Calculated properties

Compound, Space group, Theory, Calculated electronic band gap [eV], measured
SnGeTeSe, R3m, r2SCAN+rVV10, 0.47, -
GaGeSe, R-3m, HSE, 0.98, -
MgPd3O7, R-3, r2SCAN+rVV10, 1.55, -
PtGe2P2, P21/c, HSE, 0.00, -
LiCu3Re6Te3S8, R-3c, an optimally tuned hybrid with spin-orbit coupling, 1.92, -
LiNb3O8, P21/c, r2SCANh, 4.48, "band gap 3.89 eV (powder, optical absorption edge)"
Zn2Pt3O8, C2/m, HSE, 2.66, -
Mg4InGa3Sb4Se4, Pm, HSE, 1.43, -
RuBeSi, Fdd2, r²SCAN, 0.87, -
ZnAlSbTe, Pmn21, HSE, 2.18, -
KCuS2, P4/mbm, HSE, 1.53, -
LiGaGe2Si5As2, P3m1, HSE, 0.16, -
Zr4O5N2, Aea2, r²SCAN, 2.97, -
CaHfO3, R3c, HSE, 6.41, -
Be5Te4S, Cc, an optimally tuned hybrid with spin-orbit coupling, 3.30, -
KInSb3P, P21/m, HSE, 0.95, -
zircon-type NbBO4, -, HSE, 4.30, -
SnGeBr8, F-43m, HSE, 3.11, -
Cu4Ti11S24, R-3, HSE, 0.57, -
MgAlNOF6, Ima2, r2SCAN+rVV10, 1.84, -
LiAlP2S6, P-31c, HSE06+D3, 3.55, -
In4Se3, Pnnm, HSE, 0.69, "band gap 0.64 eV (orthorhombic, direct)"
Ni4VO5, I4/m, r2SCAN+U, 1.05, -
Ru2OCl6, C2/m, HSE06+D3, 1.09, -